Simulation summary

[revPBE] ordered LiTa0.5Nb0.5O3 in R3, rhombohedral, ordering with R3 symmetry, 12% of pairs unlike (remark: doubtful: it includes the strain energy of another functional's geometry): ΔE relative to the R3 ordered structure (25% unlike pairs) = 114.6 meV per atom
[PBEsol] Cr2OSeI2 in Pmm2, orthorhombic: theoretical electronic band gap = 0.00 eV
[SevenNet-0 (machine-learned potential)] YbMg2Bi2 in P-3m1, trigonal, -1.2% (0001) biaxial strain: lowest zone-center optical phonon frequency (negative if imaginary) = 49.36 1/cm
[r²SCAN] VMoN2 in P-6m2, hexagonal, -1% (0001) biaxial strain: cell volume per atom = 9.1 Å³ per atom
[MACE-MPA-0 (machine-learned potential)] CuInSiO4 in I212121, orthorhombic (remark: doubtful: it relaxed to a cell whose proportions differ from the given one's by over 8%): cell volume per atom = 12.9 Å³ per atom
[vdW-DF-cx] ordered Mg0.5Hg0.5Se in P3m1, trigonal, [1-100] axis strained by -2.25%, remaining dimensions unchanged: lowest zone-center optical phonon frequency (negative if imaginary) = 22.96 1/cm
[PBE] La2FeAlO6 in P4/mmm, tetragonal (remark: doubtful): maximum local spin moment = 2.131 μB
[PBE+U] Li6MnCl8 in Fm-3m, cubic: maximum local spin moment = 4.638 μB
[PBE] Tl2BiSbTe4 in C2/m, monoclinic, +0.75% [100] uniaxial strain: cell volume per atom = 35.3 Å³ per atom
[r²SCAN] tetragonal cesium superoxide: cell length a = 4.371 angstrom, unit-cell edge length c = 7.251 angstrom, theoretical density = 3.954 g cm⁻³, mean nearest-neighbour (NN) spacing = 1.879 angstrom [measured: a = 4.469, c = 7.324 Å (295 K, synchrotron X-ray powder diffraction), density 3.77 g/cm³ (292 K, pycnometry in toluene)]
[PBEsol] ordered Mg0.25Zn0.75O in Pm, monoclinic: ΔE relative to the Cm ordered structure (42% unlike pairs) = -0.023 meV per atom
[PET-OMAD-S (machine-learned potential)] TaNbO5 in Cmmm, orthorhombic: cell volume per atom = 18.8 Å³ per atom
[PET-OMat-S (machine-learned potential)] SrAg4PSb in R3m, rhombohedral (remark: without LO-TO splitting): top zone-centre optical mode = 200 1/cm
[vdW-DF-C09] Ag9In5 in P3m1: cell volume per atom = 19.9 Å³ per atom
[GFN1-xTB (tight binding)] Mo3ReS8 in Imm2, orthorhombic, under 3 GPa (remark: doubtful: it relaxed to a cell whose proportions differ from the given one's by over 8%): N(E) within ~0.4 eV of EF = 0.228 states/eV per atom
[PBE] ordered Sn0.25Ge0.75Se, 2D sheet, ε_biax = +1.6% in plane: mean nearest-neighbour (NN) spacing = 2.578 angstrom, geometric thickness (center to center of the outermost atoms) = 2.738 angstrom, d_min(Se–first shell) = 2.526 angstrom, longest Se–neighbour distance in the first coordination sphere = 3.194 angstrom
[WC] YScAlN3 in P3m1: direction-averaged hole mass mh (harmonic mean) = 0.422 m_e
[PW91] Sr2MnS4 in I4/mmm, tetragonal: theoretical electronic band gap = 0.00 eV
[GFN1-xTB (tight binding)] fluorite-type CoSi2 in Fm-3m, +3% uniaxial strain along [110]: lowest zone-center optical phonon frequency (negative if imaginary) = 273.8 1/cm
[PBEsol] PbBi2Te4, 2D sheet: formation energy per atom = -0.23 eV per atom
[LDA (VWN)] Fe2PtNi in Pmmm: magnetic moment per atom = 1.58 Bohr magnetons per atom
[PBEsol] LaY5Al2O12 in Cm, +3.38% shear strain between [001] and [010] (remark: doubtful): direction-averaged hole mass mh (harmonic mean) = 1.965 m_e
[SevenNet-0 (machine-learned potential)] Ge2Sc2Te5 in Cm: cell volume per atom = 29.7 Å³ per atom
[PBEsol] Cr2CN in R-3m, rhombohedral, spin-polarized, FM: magnetic moment per atom = 0.79 Bohr magnetons per atom
[PBE] Nb5FeRh10C4 in P4/m, tetragonal: cell length a = 9.757 angstrom, unit-cell edge length c = 2.822 angstrom
[PBEsol] NbWHf2Ge8 in Pmmm, orthorhombic, same cell size and shape as NbWMo2Ge8: theoretical electronic band gap = 0.00 eV
[PBE] ordered Ge1.5Si1.5N4 in P-6, hexagonal, -1.5% (0001) biaxial strain (remark: doubtful): direction-averaged hole mass mh (harmonic mean) = 1.415 m_e
[PBEsol] ordered PtCoGe0.5Si1.5 in Pm, monoclinic, +2.4% (001) biaxial strain: longest Co–neighbour distance in the first coordination sphere = 2.910 angstrom, strain perpendicular to the (001) plane = -2.239 %
[r²SCAN] lanthanum hexaboride in Pm-3m, cubic, -0.75% [001] uniaxial strain: N(E) within ~0.2 eV of EF = 0.122 states/eV per atom, E_strained − E_unstrained = 0.931 meV per atom, axial stress under uniaxial loading (tensile positive) = -3.740 GPa
[PBE] ordered Sn0.2Si0.3Ge0.5 in R3m, rhombohedral, -4.5% [1-100] uniaxial strain: unit-cell edge length c = 51.15 angstrom, theoretical density = 4.648 g cm⁻³, mean nearest-neighbour (NN) spacing = 2.465 angstrom, d_min(Ge–first shell) = 2.434 angstrom, longest Ge–neighbour distance in the first coordination sphere = 2.592 angstrom, mean transverse strain ε_trans = 1.137 %
[PBE] ordered In0.5Al0.5N in Pmn21, orthorhombic: cell length a = 3.323 angstrom, cell length b = 5.899 angstrom, unit-cell edge length c = 5.337 angstrom, theoretical density = 5.391 g cm⁻³, mean nearest-neighbour (NN) spacing = 1.962 angstrom, d_min(In–first shell) = 2.139 angstrom
[PBEsol] CoRh in P21/m, on the lattice of CoFe: magnetic moment per atom = 0.81 Bohr magnetons per atom